Simulation summary

compound & symmetry & system & theory & remark & result & lab value \\
\hline
rock-salt RbBr & Fm-3m & - & G0W0 with spin-orbit coupling & - & computed energy gap 7.2 eV & optical gap 6.6 eV (lowest absorption peak) \\
orthorhombic Y2SnSe5 & No. 38 & - & r²SCAN+rVV10 & - & volume 24 Å^3/atom & - \\
tetragonal CsAl2F7 & No. 123 & - & HSE06 hybrid DFT & - & computed smallest direct band-gap energy E_g,dir 8.27 eV & - \\
orthorhombic Sr3Fe2O5 & No. 71 & - & r²SCAN+U+rVV10 & - & highest magnetic moment on any atom 3.37 μ_B; magnetisation μ_0M 0.00 T; energy of the lowest non-ferromagnetic order relative to the ferromagnetic state -108 meV per magnetic atom & ordered moment 2.76 μB (for Fe, 1.4 K, neutron powder diffraction) \\
Ba2FeTcO6 & P4/mmm & - & r²SCAN+U & - & ρ 6.69 g/cm3; D(E_F) 0.479 per eV per atom & - \\
orthorhombic TiGeTe2Se & No. 62 & gap: HSE06, wavelength: 589, thickness: 500 & r²SCAN+D4 with independent particles and HSE06's gap, where absorption reaches 1 per μm & by direct transitions alone, 0.08 eV above the indirect gap & photon energy at which the absorption coefficient reaches 1 μm⁻¹ 0.52 eV & - \\
chalcopyrite copper aluminum telluride & - & - & r2SCAN meta-GGA & - & ρ 5.24 g/cm3; formation energy with respect to competing phases -46 meV/atom; atomisation energy per atom 3.43 eV/atom & density 5.5 g/cm³ (chalcopyrite) \\
hexagonal Li2AgAs & No. 194 & - & r²SCAN+rVV10 & - & ρ 4.87 g/cm3; formation energy with respect to competing phases 18 meV/atom; atomisation energy per atom 2.90 eV/atom; D(E_F) 0.05 per eV per atom & - \\